Simulation summary

rock-salt BaS in Fm$\bar{3}$m, cubic by DFT-PBEsol => formation energy per atom -2.14 eV/atom [experimental value: formation enthalpy = -460 kJ/mol, or -2.384 eV/atom (298 K)]
ordered GaAs$_{0.4}$Sb$_{0.6}$ in Imm2, orthorhombic, (100) surface, 6.3 Å film by HSEsol => calculated lowest direct bandgap 0.877 eV
L10 NiFe, (101) surface, 12.3 Å film by PET-OMat-S (machine-learned potential) => surface energy σ 2.15 J m-2
rock-salt NaH, (001) surface, 16.8 Å film by HSE06@PBE => calculated electronic band gap 4.11 eV
In, (111)-cut slab, about 8 Å thick, with Au for the outermost In by DFT-r2SCAN => calculated electronic band gap 0.00 eV
LaNiSi2 in Cmcm, (001) surface, 8.2 Å film by DFT-PBEsol => work function Φ 3.88 eV
ordered KAg$_2$Cl$_2$I$_{0.5}$Br$_{0.5}$ in Pm, monoclinic by DFT-PBEsol => electron band mass 0.43 m0
Li2La2Si2Ge in Cmc21 by DFT (LDA) (remark: doubtful: it includes the strain energy of another functional's geometry) => E$_{mix}$ (ref. Li$_2$La$_2$Ge$_3$ and Li$_2$La$_2$Si$_3$, both Cmcm) 16.37 meV/atom
In3GaAl2Sb6 in P3m1, neutral In vacancy (site 1 of 3), 36-atom cell, from the pure elements by DFT-r2SCAN (remark: doubtful) => defect formation enthalpy ΔH$_f$ 2.44 eV
BiSb$_3$S$_3$Te$_3$ in Cm, monoclinic, freestanding sheet, 1 layer by SevenNet-0+D3(BJ) (machine-learned potential) => cleaving energy 0.43 J m-2
ordered In$_{0.25}$Al$_{0.75}$As in Cm, monoclinic by PET-OMat-S+D3(BJ) (machine-learned potential) => average volume per atom 24.1 Å3/atom
AlSc4N5 in I4/m, (100) surface, 6.9 Å film by DFT-r2SCAN => calculated electronic band gap 1.44 eV
CdZnGeO$_4$ in Pmc2$_1$, orthorhombic by DFT-PBEsol => a 2.966 Å, unit-cell parameter b 5.259 Å, c lattice constant 9.567 Å, ρ 6.999 g/cm3, mean NN distance 1.981 Å, average distance d$_{avg}$ from Zn to the 6 nearest atoms 2.165 Å
ordered Ge$_{0.25}$Si$_{0.75}$ in R3m, rhombohedral by HSE06@PBE => calculated widest band gap in the vicinity of the Fermi level 1.113 eV, calculated occupied-unoccupied gap 1.113 eV
GeHf5N8 in I-4, neutral N vacancy (next to 1 Ge and 2 Hf), 28-atom cell by DFT-PBE => calculated widest band gap in the vicinity of the Fermi level 0.932 eV, calculated occupied-unoccupied gap 0.357 eV
PtAs$_2$ in P$\bar{3}$m1, trigonal, (11$\bar{2}$0) surface, 9.0 Å film by PW91 => work function Φ 4.82 eV
Y$_3$Si$_2$I in P$\bar{3}$m1, trigonal by DFT-PBEsol => average volume per atom 26.2 Å3/atom
Ru$_6$Ga$_5$Al in Pmmm, orthorhombic, point defect V$_{\mathrm{Ga}}^{×}$ (site 2 of 3), 24-atom cell by DFT-PBE => average outward displacement of the defect's nearest neighbors -0.033 Å, largest displacement of a host atom 0.070 Å
2H-WS$_2$, freestanding sheet, 1 layer by DFT (LDA) => ionization energy 5.95 eV [experimental value: WS2 (R3m): ionisation energy = 5.74 eV (film, 1 layer)]
LuTlSe$_2$ in R$\bar{3}$m, rhombohedral, point defect Cu$_{\mathrm{i}}^{×}$, 28-atom cell, from the pure elements by MACE-MPA-0 (machine-learned potential) => defect formation enthalpy ΔH$_f$ 1.04 eV
TiCo$_6$Si$_3$Ge$_3$ in P3m1, trigonal by DFT-PBEsol => DOS within ~0.4 eV of E$_F$ 0.690 states/eV per atom, spin polarization near the Fermi level -0.69 %, maximum local spin moment 0.111 μ_B, E$_{mix}$ (ref. TiCo$_6$Ge$_6$ and TiCo$_6$Si$_6$, both P6/mmm) 15.23 meV/atom
Ag$_3$Sn in Pmmn, orthorhombic, (100) surface, 4.8 Å film by PET-OMAD-S (machine-learned potential) => surface energy σ 0.75 J m-2
Hf$_2$ZrC$_3$ in P$\bar{3}$m1, trigonal, point defect C$_{\mathrm{i}}^{×}$, 24-atom cell, from the pure elements by r2SCAN+SOC (remark: doubtful: it includes the strain energy of another functional's geometry) => defect formation enthalpy ΔH$_f$ 4.25 eV
α-HFeO$_2$, point defect V$_{\mathrm{H}}^{×}$, 32-atom cell by DFT-PBE => M$_{tot}$ per cell 1.001 μ_B, maximum local spin moment 3.644 μ_B
MgHg$_2$Zn$_3$S$_6$ in Cm, monoclinic, point defect Cd$_{\mathrm{Zn}}$ (site 3 of 3), 1 in 6 by DFT-r2SCAN => ΔE$_{sub}$ 0.42 eV
NaCl-type BaSe, (001) surface, 9.8 Å film by GLLB-SC => calculated lowest direct bandgap 4.029 eV [experimental value: bulk BaSe (NaCl structure, Fm-3m): smallest direct gap = 3.66 eV (2 K, at X)]
ordered Al$_2$Mg$_{0.5}$Zn$_{0.5}$O$_4$ in F$\bar{4}$3m, cubic by DFT (LDA) => average volume per atom 9.1 Å3/atom
diamond-cubic Ge in Fd-3m, (110) surface, 10.1 Å film, hydrogen-capped by DFT-PBEsol => E$_{vac}$ − E$_{CBM}$ 3.68 eV
LiFe$_2$ZnAs$_2$ in P4mm, tetragonal, point defect Ni$_{\mathrm{Li}}$, 1 in 4 by DFT-r2SCAN (remark: doubtful: it includes the strain energy of another functional's geometry) => ΔE$_{sub}$ 1.29 eV
NbSeSI$_2$, freestanding sheet by DFT-r2SCAN => E$_{vac}$ − E$_{CBM}$ 3.78 eV
ordered In$_{0.5}$Ga$_{0.5}$As$_{0.5}$Sb$_{0.5}$ in Pmm2, orthorhombic by DFT-PBE => largest normal-mode wavenumber at the simulation cell's Brillouin-zone center 213.9 cm^-1, E$_{mix}$ (ref. In$_2$AsSb and Ga$_2$AsSb, both P$\bar{4}$m2) 16.84 meV/atom
ordered ZnS$_{0.2}$Se$_{0.4}$Te$_{0.4}$ in R3m, rhombohedral by DFT-PBE => a 4.149 Å, c lattice constant 50.75 Å, ρ 5.084 g/cm3, mean NN distance 2.483 Å, minimum distance between any two atoms 2.362 Å